Q: What does AM05+U give for minrecordite CaZnC2O6?
A: The hole effective mass m_h* harmonically averaged over directions is 2.464 mₑ.

Task: estimate the r2SCAN result for Sn2HfTiO6 (Fm-3m).
Answer: volume 13 Å³/atom

Q: What does RPBE give for tetragonal RhNiAl2 (P4/mmm, No. 123) (-3.6% biaxial strain in the (001) plane)?
A: The volume is 13 Å³/atom.

Task: estimate the PBE+D3(BJ) result for trigonal In4Se3S (P3m1, No. 156) (+1.2% biaxial strain in the (0001) plane).
Answer: out-of-plane strain normal to (0001) -0.993 %

Q: What does r2SCAN give for orthorhombic KCu2TaSe4 (Ama2, No. 40)?
A: The distance from K to its farthest first-shell neighbor is 3.909 Å.

Q: What does PBE+D3 give for zinc-blende ZnS (+3% biaxial strain in the (001) plane)?
A: The volume is 20 Å³/atom.
Experimentally, unstrained ZnS (F-43m) has a volume of 20.51 Å³/atom (diffraction).

Task: estimate the PBEsol result for rhombohedral YNbC2 (R-3m, No. 166).
Answer: lowest zone-center optical phonon frequency (negative if imaginary) 160.6 cm-1

Task: estimate the GW (G₀W₀@LDA) result for tetragonal zirconia (P4_2/nmc, No. 137) (+1% uniaxial strain along [001], other dimensions held).
Answer: computed band gap 5.8 eV
When unstrained ZrO2 (tetragonal, P42/nmc) is measured, the band gap is 5.8 eV.